Calculated properties

r2SCAN predicts that Ni2YZn4 [P42/mnm, tetragonal] has a K0 of 114 GPa.
r2SCAN+rVV10 gives Ga2SSe2 [Imm2, orthorhombic] a splitting of the top two valence bands of 0.47 eV.
r2SCAN+U predicts that Cu2Fe2Ge4O13 [P21/m, monoclinic] has a maximum sphere-projected spin moment of 4.00 Bohr magnetons and a stabilization energy of the best altermagnetic state over the best competing magnetic state of -14 meV per magnetic atom. Experiment gives it an ordered moment of 3.62 μB (monoclinic, antiferromagnetic state, for Fe, 1.5 K, neutron diffraction).
r2SCAN+rVV10 gives Lu2PbTe4 [P2/m, monoclinic] a Vzz(Pb) of -9.21 ×10²¹ V/m² and a ηQ(Pb) of 0.32.
r2SCAN gives Ba2La3Cu2CmO10 [Amm2, orthorhombic] an a-axis hole effective mass of 4.5 m_0, a mh* (∥ b) of 6.0 m_0 and a hole mass parallel to the c-axis of 21 m_0.
r2SCAN gives Ca8MgPt2 [C2/m, monoclinic] a reflectivity (450 nm) of 54 %, a reflectivity (550 nm) of 66 %, a reflectivity (633 nm) of 67 % and a reflectivity (650 nm) of 68 %.
r2SCAN+rVV10 predicts that At3Sr [P21/m, monoclinic] has a mean atoms-in-molecules (AIM) charge on Sr of 1.51 e and a mean atoms-in-molecules (AIM) charge on At of -0.50 e.
r2SCAN+U predicts that Cr2GaO6 [P42/mnm, tetragonal] has a CIE 1976 lightness of 38, an a* coordinate in CIELAB color space of 17, a b* value of -13 and a C*ab of 21.
r2SCAN+U predicts that Co3O5F [Pmn21] has a formation enthalpy of -1.07 eV atom⁻¹.
r2SCAN+U gives Y6NpO12 [R-3] a calculated energy gap of 2.81 eV.
r2SCAN gives Ga3Ir4Sr2Zn [P-4m2, tetragonal] a magnitude of CQ(Zn) of 0.857 MHz and a highest zero-field quadrupole resonance frequency of the Zn nuclei of 0.257 MHz.
r2SCAN gives Ge7La3Pd2 [P2/m, monoclinic] a bare conduction-electron plasma energy Ep of 3.37 eV, an unscreened plasma energy (minimum over polarisation directions) of 2.55 eV, a lowest-energy plasmon of 14.14 eV, a −ε1/ε2 at 633 nm of 0.15, an absorptance averaged over the solar spectrum in the opaque limit of 39 % and a visible light transmittance of a 10 nm film of 21 %.